Simulation summary

1. rhombohedral Al4CdP4Te [R3m]: HISS volume 22.5 Å3/atom
2. orthorhombic SiC [Imm2]: vdW-DF2 volume 11.7 Å3/atom; vs observed: SiC (24-layer polytype, R3m): volume = 10.37 Å³/atom (diffraction)
3. triclinic GaInZnTe2S2 [P1]: DFT-PBEsol volume 26.3 Å3/atom
4. NiAs-type CuSn, under biaxial strain of +2% in the (0001) plane: DFT-HSE06 volume 19.5 Å3/atom; vs observed: unstrained CuSn (P63/mmc): volume = 19.33 Å³/atom (diffraction)